DFT results

We ran GGA-PBE on orthorhombic Ru2Mn3ReSi3 in Amm2 and found that its volume is 13.5 Å³/atom.
We ran GGA-PBEsol on a free-standing 2D crystal of WTaSe2S2 and found that its energy of formation is -0.83 eV/atom.
We ran DFT-LDA on orthorhombic NiPtCo in Imm2 ((001)-plane biaxial strain: +1%) and found that its density of states within about 0.2 eV of the Fermi level is 1.047 states/eV per atom, its mean Fermi velocity is 3.003 10⁵ m/s, its spin polarisation near the Fermi level is -63.05 % and its largest spin moment on one atom is 1.807 μB.
When Ni6As2P in P-6 (+0.75% biaxial strain in the (0001) plane) is calculated with GGA-PBEsol, the strain normal to the (0001) plane is -0.980 %.
We ran MACE-MPA-0+D3(BJ) (machine-learned potential) on Rb2TaNbO6 in Pm and found that its volume is 13.7 Å³/atom.
We ran GGA-PBE on BaYAs in I4/mmm and found that its volume is 29.2 Å³/atom.
We ran HSE03 on ZrSiO4 in Cmmm and found that its computed smallest direct gap is 2.811 eV.
We ran GGA-PBE on Ca2F3Cl in R3m (at 6 GPa) (remark: doubtful) and found that its hole mass (harmonic mean over directions) is 1.942 m_e.
We ran MACE-MPA-0 (machine-learned potential) on rhombohedral CoRuSi4 in R-3m (under 1.5 GPa) and found that its volume is 13.9 Å³/atom.
When tetragonal ordered Ba0.5Ca0.5TaO3 in I-42m is calculated with GGA-PBEsol, the density of states within about 0.2 eV of the Fermi level is 0.238 states/eV per atom.
When orthorhombic ScSbSeTe2 in Imm2 is calculated with GGA-PBEsol, the volume is 26.9 Å³/atom.
Measurements on unstrained Ni5Sc (P6/mmm) find a volume of 12.34 Å³/atom (diffraction). When hexagonal Ni5Sc in P6/mmm ((10-10)-plane biaxial strain: -1.2%) is calculated with GGA-PBE, the volume is 12.7 Å³/atom.
We ran GGA-PBE on orthorhombic Nb2TaCN2 in Immm ((001)-plane biaxial strain: -1.5%) and found that its density of states within about 0.2 eV of the Fermi level is 0.425 states/eV per atom, its energy relative to the unstrained cell is 9.087 meV/atom and its mean in-plane stress, positive in tension is -8.921 GPa.
When monoclinic Ge3Si2C in Cm ([001]–[010] shear strain: +3%) is calculated with GFN1-xTB (tight binding) (remark: doubtful: the cells may differ in a second way, such as a distortion that only some of them made, so their differences needn't come from the stated change), the density of states within about 0.4 eV of the Fermi level is 0.111 states/eV per atom and the energy relative to the unstrained cell is 1.071 meV/atom.
When orthorhombic ordered WGe0.5Si1.5 in Cmmm (-1% uniaxial deformation along [100]) is calculated with SevenNet-0 (machine-learned potential), the energy relative to the unstrained cell is 0.543 meV/atom and the uniaxial stress, positive in tension is -1.242 GPa.
When tetragonal ordered Ba0.5Ca0.5TiO3 in I-42m (at the lattice parameters of SrCaTi2O6) is calculated with GGA-PBE, the mean electron mass is 1.12 m_e.
When tetragonal ordered Sn0.1Si0.4Ge0.5 in I-4m2 ((001)-plane biaxial strain: +1.5%) is calculated with r²SCAN, the computed smallest direct gap is 0.395 eV.
When tetragonal BiZn3 in I4/mmm is calculated with GGA-PBE, the volume is 20.6 Å³/atom.
When rhombohedral CdCaC2O6 in R-3 ((10-10)-plane biaxial strain: +1%) is calculated with GGA-PBEsol, the computed band gap is 3.46 eV.
We ran GGA-PBE on monoclinic ordered ZnSe0.2Te0.8 in C2/m and found that its density is 6.550 g/cm³, its mean distance to the nearest neighbour is 2.733 Å, its lattice constant a is 13.53 Å, its lattice constant b is 3.978 Å, its lattice constant c is 9.954 Å and its β of the conventional cell is 119.8 °.
We ran GGA-PBE on cubic HfZrCaPbO6 in F-43m and found that its energy of formation is -2.86 eV/atom.
We ran GGA-PBE on monoclinic ScYSi2O7 in C2 ((001)-plane biaxial strain: -0.75%) and found that its hole mass (harmonic mean over directions) is 2.529 m_e, its energy relative to the unstrained cell is 1.076 meV/atom and its mean in-plane stress, positive in tension is -1.650 GPa.
When tetragonal InAuCs2Br6 in I4/mmm is calculated with MACE-MPA-0 (machine-learned potential) (remark: without LO-TO splitting), the top optical phonon is 208 cm-1.
We ran GGA-PBEsol on orthorhombic ordered AlAs0.75Sb0.25 in Pmm2 (at the lattice parameters of Ga4As3Sb) and found that its elastic Debye temperature is 349.8 K.